According to PBEsol+DMFT at 600 K, CaNiO5V2 (C222_1) (double counting: following, kelvin: 600) has a relative spectral weight of the magnetic ions at the poorer edge of that gap of 85 %.

At the DFT (r2SCAN) level, ordered In0.5Ga0.5Te (Cmc2_1) shows a volume of 35 Å³ per atom.

According to DD-r2SCANH with spin-orbit coupling, Ba3O9SrTa2 (P-3m1) has a minimum direct energy gap less the fundamental gap with the dielectric-dependent hybrid DD-r²SCANH of 0.11 eV.

According to hybrid DFT (HSE06), Ba2PdTeO6 (Fm-3m) has an E_form of -1.7 eV atom⁻¹.

According to DFT (r2SCAN), BaSnZn (P6_3/mmc) has a volume of 32 Å³ per atom. In experiments on it, the volume is 31.37 Å³/atom (diffraction).

According to DFT (r2SCAN), CuLiMnSe2 (P3m1) has an E_form of -0.8 eV atom⁻¹.

According to r2SCANh, AgAsS2 (R-3) has a calculated smallest valence-to-conduction band separation at the same k-point of 2.50 eV, a ρ of 4.63 g/cm3 and a decomposition energy ΔEd (compound minus competing phases) of -11 meV atom⁻¹. In experiments on AgAsS2 (R-3), the density is 4.7 g/cm³ (trechmannite). In experiments on AgAsS2 (phase not stated), the smallest direct gap is 2.14 eV (293 K, photoconductivity spectral maximum).

At the optB86b-vdW level, ISiSr (P-3m1) shows a magnetic moment per atom of 0.0 μB per atom.

According to DFT (r2SCAN), MnFeCo3 (P2/m) has a calculated E_gap of 0.0 eV.

At the r2SCAN+U level, NbO4V (Cmmm) shows a magnetic moment per atom of 0.0 μB per atom.

According to PBE+U linear response, mean field, Sr2CrRuO6 (Cmc21) (transition: Curie) has a mean-field TC from linear-response exchange parameters of 882 K.

According to hybrid DFT (HSE06), ordered K0.5Na0.5AuO2 (Pmmm) has a calculated E_gap of 2.8 eV.

According to HSEsol, GeK2P2 (Ibam) has a calculated E_gap of 1.9 eV.

At the r2SCAN+rVV10 level, AuCs3N6 (P4/nbm) shows a magnetic moment per atom of 0.0 μB per atom.

According to a Pourbaix diagram (r2SCAN+rVV10, with tabulated energies of ions and oxides), LiOH·2H2O (P1) (pH: 7) has an energy above the Pourbaix hull at pH = 7 and E = 1.23 V of 0.10 eV atom⁻¹, a proportion of atoms other than O and H forming aqueous or gaseous species at 1.23 V and pH 7 of 100 % and a volume ratio of oxygen-containing solid products to the parent phase at pH 7 and 1.23 V of 0.0.

At the DFT (r2SCAN) level, Na6(C2)(CN2)2 (C2/m) shows a volume of 14 Å³ per atom.

At the r2SCAN+rVV10 level, Cl2MoO4Tc (P2_1/m) shows a maximum on-site magnetic moment of 1.54 μB, a magnetic polarization J of 0.00 T and an energy change from FM to the most stable non-FM ordering of -55 meV per magnetic atom.

At the DFT-PBE level, Ir2RuSn2Ti2 (R3m) shows a volume of 17 Å³ per atom.

According to DFT (r2SCAN), MoNRe (P6_3mc) has a ρ of 14.08 g/cm3, a crystal binding energy relative to isolated atoms of 6.27 eV atom⁻¹ and a N(EF) of 0.27 per eV per atom.

At the DFT (r2SCAN) level, CrFeNaP2 (P4/nmm) shows an E_form of -0.4 eV atom⁻¹.

According to DFT (r2SCAN), CaFe2S4 (C2/c) has a ρ of 2.93 g/cm3 and a crystal binding energy relative to isolated atoms of 4.37 eV atom⁻¹.

According to HSEsol, GeLi2Se4Zn (I-4) has a volume of 23 Å³ per atom. Experimentally, GeLi2Se4Zn (Pc) has a volume of 23.15 Å³/atom (296 K, diffraction).

At the hybrid DFT (HSE06) level, C2O4Zn (C2/m) shows a calculated E_gap of 3.8 eV.

According to DFT (r2SCAN), Cu2Fe4O9Tl4 (C2) has a volume of 17 Å³ per atom.